First-principles data

Within DFT-r2SCAN, rhombohedral Na₂CaGeCl₆ (R3, rhombohedral) (-2.25% biaxial strain in the (0001) plane) is found to have a ΔE vs. the undeformed cell of 3.112 meV per atom and a mean in-plane stress (negative in compression) of -0.871 GPa.

monoclinic HfMoSn₂S₈ (C2/m, monoclinic) was studied in MACE-MPA-0 (machine-learned potential), where its G_VRH equals 20.90 GPa, its E_VRH equals 52.32 GPa, its ν (Hill average) equals 0.252, its polycrystalline P-wave velocity equals 3.694 km s⁻¹, its transverse sound velocity v_t of the polycrystalline aggregate equals 2.127 km s⁻¹ and its elastic Debye temperature θ_D equals 247.2 K.

Within DFT-PBEsol, monoclinic Zr₂GeSi₂ (C2/c, monoclinic) is found to have a volume of 16.9 A^3/atom.

cubic ScZn₃ (Fm-3m, cubic) was studied in DFT-HSE06, where its calculated E_g equals 0.00 eV.

rhombohedral LiCa₂AgCl₆ (R3, rhombohedral) was studied in DFT-r2SCAN, where its CBM effective mass equals 0.52 m_0.

tetragonal K₂SrSnS₄ (I-42m, tetragonal) (-3% biaxial strain in the (001) plane) was studied in SevenNet-0+D3(BJ) (machine-learned potential), where its volume equals 24.8 A^3/atom.

orthorhombic NiCu₃ (Pmmm, orthorhombic) was studied in DFT-r2SCAN, where its length of lattice vector a equals 2.515 Å, its lattice constant b equals 3.516 Å, its c-axis length equals 5.035 Å, its crystal density equals 9.301 g/cm3 and its average nearest-neighbor distance equals 2.491 Å.

CaSc2Cu3 (P4/mmm) was studied in vdW-DF, where its volume equals 19.4 A^3/atom.

monoclinic NaLiCs₂S₂ (C2/m, monoclinic) was studied in PET-OMAD-S (machine-learned potential), where its lowest zone-center optical phonon frequency (negative if imaginary) equals 40.67 cm^-1.

Within DFT-r2SCAN, tetragonal BeCd₂S₂Se (I-4m2, tetragonal) is found to have an elastic constant C13 of 57.83 GPa, an elastic constant C33 of 100.6 GPa, an elastic constant C44 of 21.93 GPa, a ν (Hill average) of 0.355, a polycrystalline P-wave velocity of 4.518 km s⁻¹ and a transverse sound velocity v_t of the polycrystalline aggregate of 2.144 km s⁻¹.

cubic HfTaMo₂ (Fm-3m, cubic) was studied in DFT (LDA), where its formation enthalpy equals -0.10 eV atom⁻¹.

Within PET-OMat-S (machine-learned potential), Sn2SiC (P3m1) is found to have a volume of 22.1 A^3/atom.

Within DFT-r2SCAN, monoclinic In₂AlP₂Sb (Cm, monoclinic) (remark: doubtful) is found to have a hole conductivity effective mass (directional harmonic mean) of 0.408 m_0.

Within DFT-HSE06, GaB2P3 (P3m1) is found to have a CBM effective mass of 0.32 m_0.

Within SCAN, tetragonal W₂ZnSi₃ (P4mm, tetragonal) is found to have a volume of 13.7 A^3/atom.

Within DFT-PBEsol, rhombohedral LuAlB₂O₆ (R-3, rhombohedral) (remark: without LO-TO splitting) is found to have a top zone-centre optical mode of 1246 cm^-1.

Within DFT-r2SCAN, monoclinic Sr₂ZnCdO₂S₂ (Cm, monoclinic) (remark: without LO-TO splitting) is found to have a top zone-centre optical mode of 528 cm^-1.

Within MACE-MPA-0 (machine-learned potential), tetragonal CoPt₄Ni (P4/mmm, tetragonal) (+2.25% uniaxial strain along [100]) is found to have a ΔE vs. the undeformed cell of 5.081 meV per atom and a σ_uniaxial (tensile > 0) of 4.710 GPa.

Within DFT-HSE06, tetragonal thallium fluoride (TlF) (P4/nmm, tetragonal) (at 1.5 GPa) is found to have a calculated E_g (direct) of 3.708 eV.

In3Al2PSb4 (R3m) (+1% biaxial strain in the (0001) plane) was studied in r2SCAN+SOC, where its ΔE vs. the undeformed cell equals 2.073 meV per atom and its mean in-plane stress (negative in compression) equals 1.059 GPa.

orthorhombic B₂NP (Pmc2₁, orthorhombic) (-1.2% biaxial strain in the (100) plane) was studied in PBEsol on HSE06 bands + SOC (remark: doubtful), where its isotropically averaged electron mobility μ_e at room temperature equals 709.2 cm² V⁻¹ s⁻¹, its 300 K electron mobility averaged within the strain plane equals 296.0 cm² V⁻¹ s⁻¹, its μ_n (300 K, normal to strain plane) equals 1535 cm² V⁻¹ s⁻¹, its 300 K hole mobility μ_p, avg. over crystal directions equals 932.2 cm² V⁻¹ s⁻¹, its hole mobility at room temperature averaged over directions in the strained plane equals 435.9 cm² V⁻¹ s⁻¹ and its hole mobility μ_⊥ at room temperature (perpendicular to the strain plane) equals 1925 cm² V⁻¹ s⁻¹.

Within SevenNet-l3i5 (machine-learned potential), TiNb2CN2 (Cm) is found to have a lowest zone-center optical phonon frequency (negative if imaginary) of 166.1 cm^-1.

triclinic ZnCuSn₂P₃Sb (P1, triclinic) was studied in DFT (LDA), where its formation enthalpy equals -0.04 eV atom⁻¹.

Measurements on SiSe2 (bulk chain structure of edge-sharing tetrahedra, Ibam) at ambient pressure find a highest zone-centre phonon of 515 cm⁻¹ (Raman). tetragonal silicon diselenide (SiSe₂) (I-42d, tetragonal) (at 1.5 GPa) was studied in DFT-PBEsol (remark: without LO-TO splitting), where its top zone-centre optical mode equals 450 cm^-1.